- HfNBr (R-3m), on the lattice of HfNCl: MACE-MPA-0+D3(BJ) (machine-learned potential) (remark: without LO-TO splitting) highest Γ-point phonon frequency 605 cm⁻¹
- FePtPdNi (P2/m): PET-OMat-S (machine-learned potential) (remark: without LO-TO splitting) highest Γ-point phonon frequency 261 cm⁻¹
- Al2PAs (R3m), +3.6% biaxial strain in the (0001) plane: PBEsol (remark: without LO-TO splitting) highest Γ-point phonon frequency 407 cm⁻¹
- ZrCe₃O₈ (#12), at 5 GPa: SevenNet-l3i5 (machine-learned potential) (remark: without LO-TO splitting) highest Γ-point phonon frequency 582 cm⁻¹
- Au3Cd (Pm-3m), at 3 GPa: PBE (remark: without LO-TO splitting) highest Γ-point phonon frequency 142 cm⁻¹
- Ag₄BeO₆ (#166): SevenNet-l3i5 (machine-learned potential) (remark: without LO-TO splitting) highest Γ-point phonon frequency 544 cm⁻¹
- Al₂AsSb (#31), with the lattice vectors of Ga₂AsSb: PET-OMat-S (machine-learned potential) (remark: without LO-TO splitting) highest Γ-point phonon frequency 353 cm⁻¹
- zinc blende InP (#216), under uniaxial strain of -0.5% in the [110] direction: Vashishta (force field) (remark: without LO-TO splitting) highest Γ-point phonon frequency 322 cm⁻¹ [observed: unstrained InP (zinc blende (B3), F-43m): highest zone-centre phonon = 306.9 cm⁻¹ (confocal micro-Raman)]